DFT results

Cu1 O4 Se1 [Pnma] by r²SCAN+rVV10 -> largest atom-resolved magnetic moment 0.69 μ_B, magnetisation μ_0M 0.00 T, energetic preference for ferromagnetism over the lowest-lying alternative ordering -9.7 meV per magnetic atom; vs lab value: ordered moment 0.9 μB (for Cu, give or take 0.1, at 7.2 K, by neutron diffraction, on a powder)
Ba1 F7 La1 Mn1 [P-1] by r²SCAN+U (remark: the magnetic order is undecided) -> largest atom-resolved magnetic moment 4.21 μ_B, magnetisation μ_0M 0.38 T, energetic preference for ferromagnetism over the lowest-lying alternative ordering 0.0 meV per magnetic atom
Cr2 Ga1 Ge1 [P2_1/m] by r²SCAN -> largest atom-resolved magnetic moment 3.20 μ_B, magnetisation μ_0M 0.00 T, magnitude of the spin polarisation of the Fermi-level density of states 0.00 %, energetic preference for ferromagnetism over the lowest-lying alternative ordering -205 meV per magnetic atom
YFeSi [Pnma] by r²SCAN -> largest atom-resolved magnetic moment 2.63 μ_B, magnetisation μ_0M 0.00 T, magnitude of the spin polarisation of the Fermi-level density of states 0.00 %
Co5 Li3 Pt8 [P4/mmm] by r²SCAN -> largest atom-resolved magnetic moment 2.30 μ_B, magnetisation μ_0M 0.71 T, magnitude of the spin polarisation of the Fermi-level density of states 53 %, energetic preference for ferromagnetism over the lowest-lying alternative ordering 29 meV per magnetic atom
Bi1 Ca1 Fe1 O4 [Pca2_1] by r²SCAN+U -> largest atom-resolved magnetic moment 3.87 μ_B, magnetisation μ_0M 0.00 T, energetic preference for ferromagnetism over the lowest-lying alternative ordering -169 meV per magnetic atom
Hf2MoO5 [P-1] by r²SCAN -> largest atom-resolved magnetic moment 0.64 μ_B, magnetisation μ_0M 0.00 T
N1 Sc2 Ta2 [C2/m] by r²SCAN (remark: the magnetic order is undecided) -> largest atom-resolved magnetic moment 0.50 μ_B, magnetisation μ_0M 0.00 T, magnitude of the spin polarisation of the Fermi-level density of states 0.00 %, energetic preference for ferromagnetism over the lowest-lying alternative ordering -3 meV per magnetic atom
As2 Fe1 Ti1 [P-3m1] by r²SCAN -> largest atom-resolved magnetic moment 2.65 μ_B, magnetisation μ_0M 0.00 T, magnitude of the spin polarisation of the Fermi-level density of states 0.00 %, energetic preference for ferromagnetism over the lowest-lying alternative ordering -93 meV per magnetic atom
Nb1 Sr1 Te5 W1 [P1] by r²SCAN (remark: the magnetic order is undecided) -> largest atom-resolved magnetic moment 0.63 μ_B, magnetisation μ_0M 0.00 T, magnitude of the spin polarisation of the Fermi-level density of states 0.00 %, energetic preference for ferromagnetism over the lowest-lying alternative ordering -2 meV per magnetic atom
Al2 C2 Mn3 V1 [P6_3/mmc] by GGA-PBEsol (remark: the magnetic order is undecided) -> largest atom-resolved magnetic moment 0.50 μ_B, magnetisation μ_0M 0.00 T, magnitude of the spin polarisation of the Fermi-level density of states 0.00 %, energetic preference for ferromagnetism over the lowest-lying alternative ordering -1 meV per magnetic atom
F7 K1 Ti2 [I4/mmm] by r²SCAN -> largest atom-resolved magnetic moment 0.64 μ_B, magnetisation μ_0M 0.00 T, energetic preference for ferromagnetism over the lowest-lying alternative ordering -22 meV per magnetic atom
Cu3 Fe2 O12 W2 [Pn-3] by r²SCAN+U -> largest atom-resolved magnetic moment 4.03 μ_B, magnetisation μ_0M 0.40 T, energetic preference for ferromagnetism over the lowest-lying alternative ordering -46 meV per magnetic atom
O2 Sn1 V1 [Pnnm] by r²SCAN+U+rVV10 (remark: the magnetic order is undecided) -> largest atom-resolved magnetic moment 1.58 μ_B, magnetisation μ_0M 0.42 T, magnitude of the spin polarisation of the Fermi-level density of states 15 %, energetic preference for ferromagnetism over the lowest-lying alternative ordering 1.7 meV per magnetic atom
Al1 Ge1 Mn6 Ti4 [I4mm] by r²SCAN -> largest atom-resolved magnetic moment 3.05 μ_B, magnetisation μ_0M 0.77 T, magnitude of the spin polarisation of the Fermi-level density of states 32 %
Na3 Os5 Pb2 [P-3m1] by r²SCAN -> largest atom-resolved magnetic moment 1.13 μ_B, magnetisation μ_0M 0.00 T, magnitude of the spin polarisation of the Fermi-level density of states 0.00 %, energetic preference for ferromagnetism over the lowest-lying alternative ordering -10 meV per magnetic atom